Simulation summary

vdW-DF-cx predicts that Mn6FeCo (P4/mmm, no. 123) has a density of states within about 0.4 eV of the Fermi energy of 1.510 states/eV per atom and a largest local magnetic moment (spin contribution) of 0.086 μ_B. r2SCAN+rVV10 gives SrNiTeO6 (P312, no. 149) a calculated width of the largest electronic gap close to E_F of 1.710 eV and a calculated E_gap (HOMO-LUMO) of 1.710 eV. r2SCAN+rVV10 predicts that Al substituting for Sn in SnSb4Se7 (P21/m) (1 in 4) has a substitutional energy of 0.06 eV. r2SCAN+rVV10 predicts that In_Mo in W2MoAl3N6 (P3m1, no. 156) (on 1 of 4 sublattice sites) (remark: doubtful: it includes the strain energy of another functional's geometry) has a substitutional energy of 2.53 eV. PBEsol predicts that a (1 0 0)-oriented MgZn2S3 surface (Cmc21, no. 36) (17.4 Å slab) has an electron affinity χ of 3.69 eV. rMS-RPBEl predicts that a 2D sheet of Sc2S3 (scandium sesquisulfide) (P-3m1, no. 164) (layer count 2) has a m_e* of 0.83 m0. Measurements on KCuSe (P63/mmc) find a = 4.18, c = 9.54 Å (diffraction). r2SCAN gives KCuSe (P63/mmc, no. 194) an a of 4.157 Å and a lattice constant c of 9.654 Å. PBEsol predicts that Mn2FeRuNi2Ga2 (P-4m2, no. 115) has a calculated band gap E_g of 0.00 eV. PBEsol gives Rh2PdZn3 (P4/mmm) a density of states within about 0.4 eV of the Fermi energy of 0.539 states/eV per atom. As measured, PbSe (Fm-3m) has a volume of 28.71 Å³/atom (diffraction). PBEsol predicts that PbSe (lead(II) selenide) (P63/mmc, no. 194) has an average volume per atom of 28.8 Å³/atom. r2SCAN+D3(BJ) predicts that Cu8Sn (I4/mmm, no. 139) has a formation energy of 0.03 eV atom⁻¹. r2SCAN gives a neutral Nb vacancy in KAl2NbO6 (C2/c) (40-atom cell, from the pure elements) an energy of formation of 16.20 eV. LDA predicts that a 2D sheet of Nb3TeCl7 (P-3m1, no. 164) (layer count 2) has a calculated band gap E_g of 0.69 eV. AM05 gives neutral Vac_Bi (next to 3 I, 2 S and 1 Te) in a sheet of Bi2STeI2 (simulation box of 36 atoms) a total magnetic moment per cell of 1 μ_B and a largest local magnetic moment (spin contribution) of 0.497 μ_B. MS2 predicts that Cs2AgBiI5Br (I4mm, no. 107) (remark: doubtful: it includes the strain energy of another functional's geometry) has an alloy formation enthalpy from the Fm-3m parent compounds Cs2AgBiBr6 and Cs2AgBiI6 of 4.556 meV per atom. Stillinger-Weber (force field) gives Cd4ZnSSe4 (R3m, no. 160) a G_VRH of 32.18 GPa, a Young's modulus (Voigt–Reuss–Hill average) of 81.39 GPa, an elastic stiffness constant C11 of 107.8 GPa, an elastic stiffness constant C12 of 37.35 GPa, an elastic stiffness constant C13 of 31.82 GPa and an elastic stiffness constant C33 of 101.8 GPa.